According to r2SCAN+rVV10, trigonal Ge2SiH (P-3) has a volume of 18.1 Å³/atom.
According to DFT (r2SCAN), rhombohedral Hf6Na7F31 (R-3) has a volume of 11.5 Å³/atom.
According to r2SCAN+rVV10, trigonal Au2SrKSb2 (P-3m1) has a volume of 29.8 Å³/atom.
At the DFT (r2SCAN) level, tetragonal Cu2Pd5Y2Lu7 (P4mm) shows a volume of 21.5 Å³/atom.
At the r2SCAN+rVV10 level, AgBiHgI6 (C2) shows a volume of 37.2 Å³/atom.
According to DFT (r2SCAN), hexagonal IrW2N (P-6m2) has a volume of 12.6 Å³/atom.
According to r2SCAN+rVV10, monoclinic Tl2OHBr (P21/m) has a volume of 22.2 Å³/atom.
At the DFT (r2SCAN) level, TaAl (P4/mmm) shows a volume of 16.6 Å³/atom.
According to DFT (r2SCAN), orthorhombic V2O5 (vanadia) (Cmm2) has a volume of 12.5 Å³/atom. In the lab, V2O5 (Pmmn) shows a volume of 12.91 Å³/atom (diffraction).
At the DFT (r2SCAN) level, orthorhombic BaAl2S4 (barium aluminum sulfide) (Fddd) shows a volume of 25.5 Å³/atom.
At the DFT (r2SCAN) level, tetragonal Al4Pt3Rb (P4/mmm) shows a volume of 21.2 Å³/atom.
At the DFT (r2SCAN) level, tetragonal BeCoNb4 (I422) shows a volume of 15.1 Å³/atom.
At the vdW-DF-cx level, trigonal CdTb4O4Cl6 (P-3m1) shows a volume of 20.7 Å³/atom.
According to DFT (r2SCAN), M'-type lutetium orthotantalate has a volume of 11.9 Å³/atom. In the lab, LuTaO4 (P2/c) shows a volume of 11.92 Å³/atom (diffraction).
At the DFT (r2SCAN) level, CaPaNi2P2 (P-3m1) shows a volume of 17.2 Å³/atom.
At the DFT (r2SCAN) level, Sr3Co4Ge4 (I-43m) shows a volume of 19.1 Å³/atom.